First-principles data

With PET-OMat-S (machine-learned potential), we obtain for a neutral Zn vacancy (site 2 of 2) in MnZn3 in P4/mmm (32-atom cell, Zn-rich) (remark: doubtful) an energy of formation of 1.18 eV.
With DFT-r2SCAN, we obtain for Re2Al in I4/mmm an average DOS within approximately ±0.4 eV of the Fermi level of 0.417 states/eV per atom.
Calculations on a sheet of ZrS2 with DFT-PBE yield an electron band mass of 0.50 m_e.
Calculations on Ga2LiNaTe4 in I-4, tetragonal with PET-MAD-S 1.6 (machine-learned potential) (remark: doubtful: the cell and its end members may not have kept one structure) yield a ΔH_mix relative to LiGaTe2 (I-42d) and NaGaTe2 (I-42d) of 15.03 meV atom⁻¹.
Calculations on SnMoS4 in Cm with PBE+D3(BJ) yield an average DOS within approximately ±0.2 eV of the Fermi level of 0.335 states/eV per atom.
With DFT-PBEsol, we obtain for the (110) surface of TaMn2Al in Fm-3m (8.4 Å film) an E_surf of 2.73 J m⁻².
Calculations on orthorhombic barium bromide in Pnma, orthorhombic with HSE06@PBE yield a computed maximum bandgap in the neighbourhood of the Fermi energy of 5.416 eV and a computed gap between the highest occupied and lowest unoccupied levels of 5.416 eV.
With DFT-r2SCAN, we obtain for the AlGeNa (100) surface in P4/nmm, tetragonal (6.3 Å slab) an average DOS within approximately ±0.2 eV of the Fermi level of 0.278 states/eV per atom.
Calculations on a neutral As vacancy in Al2AsP in P-4m2 (32-atom cell, from the pure elements) with MACE-MPA-0 (machine-learned potential) yield an energy of formation of 3.29 eV.
Calculations on the germanium disulfide (10-11) surface in P3221, trigonal (8.0 Å slab) with DFT-PBE yield an E_surf of 0.42 J m⁻².
With r2SCAN+rVV10, we obtain for the (11-20) surface of SnGeSeTe in R3m (19.1 Å film) a computed direct band gap of 0.617 eV.
Calculations on As substituting for Sb in K3SbSe4 in R3c (1 in 4) with DFT-PBE yield a computed maximum bandgap in the neighbourhood of the Fermi energy of 1.538 eV and a computed gap between the highest occupied and lowest unoccupied levels of 1.320 eV.
With PET-OMat-S (machine-learned potential), we obtain for Nb substituting for Ta in TaNi3 in Pmmn (1 in 8) a ΔE_sub of 0.28 eV.
With DFT-PBE, we obtain for Cd7S5Se2 in R3m an a-axis lattice constant of 4.247 Å and a unit cell dimension c of 72.91 Å.
Calculations on the V_Sb^{0} defect in HfSb2Sr in R-3m, rhombohedral (relative to the pure elements, supercell of 28 atoms) with DFT-PBEsol yield an energy of formation of 2.89 eV.
Calculations on a film with its surfaces parallel to the (110) planes of CoTi (ca. 8 Å thick, outermost titanium exchanged for platinum) with DFT-PBE yield a work function of 4.90 eV.
In experiments on CdI2 (P3m1), the volume is 35.47 Å³/atom (diffraction). Calculations on 4H-cadmium iodide in P63mc, hexagonal with PBE+D3(BJ) yield a cell volume per atom of 35.4 Å³ per atom.
With RPBE, we obtain for the V_Zn^{0} defect (4-fold site) in N4NaScZn4 in P2/m, monoclinic (relative to the pure elements, supercell of 30 atoms) (remark: doubtful: it includes the strain energy of another functional's geometry) an energy of formation of 2.09 eV.
Calculations on PSnSr in P4/nmm, tetragonal with revPBE (remark: doubtful: it includes the strain energy of another functional's geometry) yield a heat of formation of -0.78 eV/atom.
With HSEsol, we obtain for the Cd2HgSeTe2 (11-20) surface in P3m1, trigonal (6.8 Å slab) an electron affinity (EA) of 3.86 eV.
With rVV10, we obtain for the Cd_Al defect in AlGe2SbTe5 in P3m1, trigonal (substitution level 1/4) an a-axis lattice constant of 4.281 Å, a unit cell dimension c of 17.02 Å, a mean dopant–neighbour distance over the 6 closest atoms of 3.061 Å and a ΔV/V (per-atom volumes) of 0.563 %.
Calculations on a sheet of W2Se3Te in C2/m (1 layer) with rev-vdW-DF2 yield a computed band gap of 1.44 eV.
Calculations on the tetragonal strontium titanate (100) surface (5.6 Å slab) with SevenNet-l3i5 (machine-learned potential) yield an E_surf of 0.77 J m⁻².
Calculations on a film with its surfaces parallel to the (110) planes of aluminum (thickness: approx. 7 Å) with DFT-r2SCAN yield an average DOS within approximately ±0.2 eV of the Fermi level of 0.374 states/eV per atom.